Calculated properties

When ScAlO3 (R3c) is calculated with HSE06 hybrid DFT, the optical dielectric constant is 3.68, the frequency of the lowest Γ-point optical mode is 245 cm⁻¹ and the frequency of the highest optical mode at the Γ point (LO–TO splitting included) is 813 cm⁻¹.
When palmierite-type Sr3V2O8 is calculated with r2SCAN meta-GGA, the optical dielectric constant is 3.59, the frequency of the lowest Γ-point optical mode is -67 cm⁻¹ and the frequency of the highest optical mode at the Γ point (LO–TO splitting included) is 973 cm⁻¹.
When Ag15Ge2P15N32 (P1) is calculated with r²SCANh, the optical dielectric constant is 5.48, the frequency of the lowest Γ-point optical mode is 62 cm⁻¹ and the frequency of the highest optical mode at the Γ point (LO–TO splitting included) is 1159 cm⁻¹.
We ran r2SCAN meta-GGA on YHfTaO6 (P21/c) and found that its optical dielectric constant is 4.32, its frequency of the lowest Γ-point optical mode is 56 cm⁻¹ and its frequency of the highest optical mode at the Γ point (LO–TO splitting included) is 834 cm⁻¹.
We ran r2SCAN meta-GGA on Na5O2(OH) (Cmc21) and found that its optical dielectric constant is 2.62.
We ran HSE06 hybrid DFT on CaHfTa2O8 (C2/c) and found that its optical dielectric constant is 4.07, its frequency of the lowest Γ-point optical mode is 65 cm⁻¹ and its frequency of the highest optical mode at the Γ point (LO–TO splitting included) is 869 cm⁻¹.
We ran r2SCAN meta-GGA on Ba2YAgO3Te (P-421m) and found that its optical dielectric constant is 5.28, its frequency of the lowest Γ-point optical mode is 30 cm⁻¹ and its frequency of the highest optical mode at the Γ point (LO–TO splitting included) is 622 cm⁻¹.
We ran HSE06 hybrid DFT on SrTh(BO3)2 (Pmc21) and found that its optical dielectric constant is 3.24, its frequency of the lowest Γ-point optical mode is 61 cm⁻¹ and its frequency of the highest optical mode at the Γ point (LO–TO splitting included) is 1443 cm⁻¹.
When Sr5LaAlHf3Ge2O18 (P3) is calculated with r2SCAN meta-GGA, the optical dielectric constant is 4.07, the frequency of the lowest Γ-point optical mode is 37 cm⁻¹ and the frequency of the highest optical mode at the Γ point (LO–TO splitting included) is 829 cm⁻¹.
We ran HSE06 hybrid DFT on SrHf(BO3)2 (R-3) and found that its optical dielectric constant is 3.00, its frequency of the lowest Γ-point optical mode is 111 cm⁻¹ and its frequency of the highest optical mode at the Γ point (LO–TO splitting included) is 1421 cm⁻¹.
We ran HSE06, on the structure from r²SCAN on CaAg3F6 (Cmmm) and found that its optical dielectric constant is 3.15.
When Gd2GaAlO6 (P21/c) is calculated with HSE06 hybrid DFT, the optical dielectric constant is 4.01, the frequency of the lowest Γ-point optical mode is 95 cm⁻¹ and the frequency of the highest optical mode at the Γ point (LO–TO splitting included) is 714 cm⁻¹.
We ran r2SCAN meta-GGA on rutile GeO2 (P42/mnm) and found that its optical dielectric constant is 4.03, its frequency of the lowest Γ-point optical mode is 170 cm⁻¹ and its frequency of the highest optical mode at the Γ point (LO–TO splitting included) is 849 cm⁻¹. In the lab, GeO2 (P42/mnm) shows an electronic permittivity of 4.1 (in the basal plane).
We ran r2SCAN meta-GGA on BaPa2O6 (Pnma) and found that its optical dielectric constant is 4.17, its frequency of the lowest Γ-point optical mode is 41 cm⁻¹ and its frequency of the highest optical mode at the Γ point (LO–TO splitting included) is 758 cm⁻¹.
When Ba2HfZrO6 (Fm-3m) is calculated with r2SCAN meta-GGA, the optical dielectric constant is 4.41, the frequency of the lowest Γ-point optical mode is 43 cm⁻¹ and the frequency of the highest optical mode at the Γ point (LO–TO splitting included) is 808 cm⁻¹.
We ran HSE06 hybrid DFT on SrCa5W2O12 (R3) and found that its optical dielectric constant is 3.68, its frequency of the lowest Γ-point optical mode is 89 cm⁻¹ and its frequency of the highest optical mode at the Γ point (LO–TO splitting included) is 839 cm⁻¹.
When RaHfN2 (Pna21) is calculated with r2SCAN meta-GGA, the optical dielectric constant is 5.70, the frequency of the lowest Γ-point optical mode is 45 cm⁻¹ and the frequency of the highest optical mode at the Γ point (LO–TO splitting included) is 838 cm⁻¹.
When AlTiAsO6 (P321) is calculated with HSE06 hybrid DFT, the optical dielectric constant is 4.39, the frequency of the lowest Γ-point optical mode is 160 cm⁻¹ and the frequency of the highest optical mode at the Γ point (LO–TO splitting included) is 891 cm⁻¹.
We ran HSE06 hybrid DFT on Pb2ZrTiO6 (P4mm) and found that its optical dielectric constant is 5.32, its frequency of the lowest Γ-point optical mode is 46 cm⁻¹ and its frequency of the highest optical mode at the Γ point (LO–TO splitting included) is 847 cm⁻¹. Experiment gives PbZr0.5Ti0.5O3 (perovskite, P4mm) an electronic permittivity of 5.64 (film, spectroscopic ellipsometry).
We ran HSE06 hybrid DFT on LuScAl2O6 (Pmn21) and found that its optical dielectric constant is 3.79, its frequency of the lowest Γ-point optical mode is 110 cm⁻¹ and its frequency of the highest optical mode at the Γ point (LO–TO splitting included) is 792 cm⁻¹.
When K2Ba2Te3 (I213) is calculated with r2SCAN meta-GGA, the optical dielectric constant is 5.01.
We ran HSE06 hybrid DFT on LaHfTaO6 (Pna21) and found that its optical dielectric constant is 4.21, its frequency of the lowest Γ-point optical mode is 57 cm⁻¹ and its frequency of the highest optical mode at the Γ point (LO–TO splitting included) is 852 cm⁻¹.
We ran HSE06 hybrid DFT on Tm2Hf2O7 (P1) and found that its optical dielectric constant is 3.96, its frequency of the lowest Γ-point optical mode is 46 cm⁻¹ and its frequency of the highest optical mode at the Γ point (LO–TO splitting included) is 833 cm⁻¹.
We ran HSE06 hybrid DFT on La7Ti8Sb8AsO48 (P3) and found that its optical dielectric constant is 3.92, its frequency of the lowest Γ-point optical mode is 30 cm⁻¹ and its frequency of the highest optical mode at the Γ point (LO–TO splitting included) is 753 cm⁻¹.
When double perovskite Ba2ScSbO6 is calculated with r2SCAN meta-GGA, the optical dielectric constant is 4.20, the frequency of the lowest Γ-point optical mode is 120 cm⁻¹ and the frequency of the highest optical mode at the Γ point (LO–TO splitting included) is 748 cm⁻¹.
We ran r2SCAN meta-GGA on SnWO4 (P21/c) and found that its optical dielectric constant is 5.31, its frequency of the lowest Γ-point optical mode is 36 cm⁻¹ and its frequency of the highest optical mode at the Γ point (LO–TO splitting included) is 895 cm⁻¹.
We ran r2SCAN meta-GGA on Sc2Ti5O13 (Cmcm) and found that its optical dielectric constant is 5.25, its frequency of the lowest Γ-point optical mode is 52 cm⁻¹ and its frequency of the highest optical mode at the Γ point (LO–TO splitting included) is 848 cm⁻¹.
When SrBe4SnO7 (P63mc) is calculated with r2SCAN meta-GGA, the optical dielectric constant is 3.35.
When W2O7 (I-4) is calculated with HSE06, on the structure from r²SCAN, the optical dielectric constant is 4.20.
When YAlO3 (C2/c) is calculated with r2SCAN meta-GGA, the optical dielectric constant is 3.88, the frequency of the lowest Γ-point optical mode is 60 cm⁻¹ and the frequency of the highest optical mode at the Γ point (LO–TO splitting included) is 772 cm⁻¹. As measured, YAlO3 (orthorhombic distorted perovskite (Pbnm), Pnma) has an electronic permittivity of 3.625 (single crystal, along b, 300 K, spectroscopic ellipsometry).
When MgZrTa2O8 (C2/c) is calculated with r2SCAN meta-GGA, the optical dielectric constant is 4.46, the frequency of the lowest Γ-point optical mode is 73 cm⁻¹ and the frequency of the highest optical mode at the Γ point (LO–TO splitting included) is 856 cm⁻¹.
When BaMn2P2 (I4/mmm) is calculated with HSE06, on the structure from r²SCAN, the optical dielectric constant is 9.81.